Task: estimate the PET-MAD-S 1.6 (machine-learned potential) result for SrSnSe2 (#227).
Answer: shear modulus (Hill average) 29.06 GPa, Young's modulus (Hill average) 72.45 GPa, highest zone-centre vibration of the computed cell 160.7 cm⁻¹, energy relative to the R-3m order -0.062 meV/atom, Poisson's ratio (Hill average) 0.246 and longitudinal speed of sound in a polycrystal 4.096 km/s

Q: What does GFN1-xTB (tight binding) give for Al5P2As3 (#160) (-0.5% biaxial strain in the (0001) plane)?
A: The volume is 21.3 Å³/atom.

Task: estimate the r2SCAN meta-GGA result for Ba2PbSnO6 (P4/mmm) (+0.5% uniaxial strain along [110]).
Answer: energy relative to the unstrained cell 0.198 meV/atom and uniaxial stress, positive in tension 1.105 GPa

Q: What does MACE-MPA-0 (machine-learned potential) give for CrNbN2 (#187) (remark: without LO-TO splitting)?
A: The highest zone-center phonon frequency is 489 cm-1.

Experimentally, unstrained CuInSe2 (I-42d) has a volume of 24.24 Å³/atom (diffraction).
Task: estimate the DFT (PBE) result for chalcopyrite copper indium diselenide (#122) (+2% biaxial strain in the (001) plane).
Answer: volume 25.8 Å³/atom

Q: What does DFT (PBE) give for SnAl2 (#71) (-0.8% biaxial strain in the (010) plane) (remark: doubtful)?
A: The energy relative to the unstrained cell is 1.036 meV/atom.

Task: estimate the DFT (PBEsol) result for GeWO5 (Pmc21).
Answer: formation energy -1.79 eV/atom

Task: estimate the optB86b-vdW result for Hf2CS MAX phase.
Answer: density of states within about 0.2 eV of the Fermi level 0.173 states/eV per atom

Task: estimate the DFT (PBEsol) result for In6P5Sb (#8).
Answer: shortest distance from P to its first shell of neighbours 2.538 Å and longest distance from P to its first shell of neighbours 2.596 Å

Q: What does DFT (PBE) give for HfMoCN (#156)?
A: The formation energy is -0.61 eV/atom.

Q: What does PET-OMat-S (machine-learned potential) give for PbSnSbBi (#160) (at 0.5 GPa)?
A: The volume is 36.1 Å³/atom.

Q: What does rev-vdW-DF2 give for Sn4SSe2Te (#6)?
A: The formation energy is -0.44 eV/atom.

Task: estimate the DFT (PBEsol) result for aluminum antimonide (#119).
Answer: density of states within about 0.2 eV of the Fermi level 0.388 states/eV per atom, mean Fermi velocity 11.66 10⁵ m/s and energy relative to the wurtzite structure 160.3 meV/atom

Q: What does DFT (PBEsol) give for SrCaSn2O6 (#121)?
A: The mean electron effective mass is 0.30 m_e.

Q: What does rev-vdW-DF2 give for PbSiCSn (#160)?
A: The volume is 20.9 Å³/atom.

Q: What does DFT (PBEsol) give for Ce2YO3 (#164)?
A: The volume is 14.4 Å³/atom.